GGA-PBEsol gives TiAl2 in Pmmn, #59 (biaxial ε_∥ = +1.5%, (001) plane) a volume of 16.6 Å³/atom. As measured, unstrained TiAl2 (Cmmm) has a volume of 16.09 Å³/atom (diffraction).
GGA-PBEsol predicts that LiMgCu12Al2 in Imm2 (+0.8% biaxial strain in the (010) plane) has a volume of 12.3 Å³/atom.
r²SCAN gives ordered In0.5Ga0.5N in P-3m1, #164 a volume of 11.0 Å³/atom.
r²SCAN gives Ta3Mo5 in R32, #155 a volume of 16.8 Å³/atom.
r2SCAN+D3(BJ)-ATM gives TaAu5 in Cmmm, #65 a volume of 17.4 Å³/atom.
MACE-MPA-0 (machine-learned potential) gives PaAsSe in P4/nmm a volume of 22.3 Å³/atom.
GGA-PBEsol predicts that Zr3Rh2Cu in P4/mmm, #123 has a volume of 17.1 Å³/atom.
PET-OMAD-S (machine-learned potential) predicts that Sn3Se4 in C2/m has a volume of 27.1 Å³/atom.
GGA-PBEsol predicts that dihafnium silicide (Hf2Si) in I4/mcm, #140 (under uniaxial strain of -3% in the [100] direction) has a volume of 17.9 Å³/atom.
r²SCAN predicts that ordered In0.25Al0.75Sb0.25As0.75 in Pmm2, #25 has a volume of 25.8 Å³/atom.
r2SCAN+D3(BJ) gives γ-glycine (C2H5NO2) (at a pressure of 1 GPa) a volume of 7.3 Å³/atom. In the lab, C2H5NO2 (P31) at ambient pressure shows a volume of 7.71 Å³/atom (100 K, diffraction).
PBEsol+D3(BJ) gives Na2SrSe2 in P-3m1, #164 (biaxial ε_∥ = +2%, (11-20) plane) a volume of 26.5 Å³/atom.
GGA-PBEsol predicts that RbAg2PS4 in I-42m, #121 has a volume of 22.4 Å³/atom.
HSE06+D3 gives Hf4SnS7Se3 in P3m1, #156 a volume of 23.8 Å³/atom.
GGA-PBEsol gives RuCoNiSi6 in Imm2, #44 (at a pressure of 6 GPa) a volume of 13.0 Å³/atom.
vdW-DF gives Au3Cu in I4/mmm, #139 a volume of 17.9 Å³/atom. In the lab, Au3Cu (Pm-3m) shows a volume of 17.07 Å³/atom (diffraction).